Calculated properties

Within DFT-HSE06, hexagonal La2O3 [P-3m1] is found to have a theoretical bandgap of 5.32 eV. As measured, it has a band gap of 5.4 eV (single crystal, optical absorption edge).
Within HSE06+D3, Br$_{2}$ClI [No. 12] (biaxial ε$_{∥}$ = -3%, (001) plane) is found to have a theoretical bandgap of 2.22 eV.
LuO$_{4}$Ta [No. 13] (ε_[010] = +1.6%, uniaxial) was studied in DD-RSH-CAM (remark: doubtful: the step to a band edge, which was taken from another method's bands, may not hold here), where its theoretical bandgap equals 7.31 eV.
Within DFT (LDA), Cl$_{4}$I$_{2}$InNa$_{3}$ [No. 2] (biaxial ε$_{∥}$ = +1%, (001) plane) is found to have a theoretical bandgap of 1.82 eV.
Au$_{2}$BNiSc [No. 123] was studied in DFT-HSE06, where its theoretical bandgap equals 0.00 eV.
Within DFT-HSE06, Hg$_{3}$MgTe$_{5}$Zn [No. 160] is found to have a theoretical bandgap of 0.52 eV.
Within optB88-vdW, GeMo$_{3}$Nb$_{3}$Sn [No. 146] is found to have a theoretical bandgap of 0.00 eV.
Mo$_{2}$SSe$_{3}$ [No. 164] (keeping the Ti$_{2}$SSe$_{3}$ lattice) was studied in rVV10, where its theoretical bandgap equals 0.00 eV.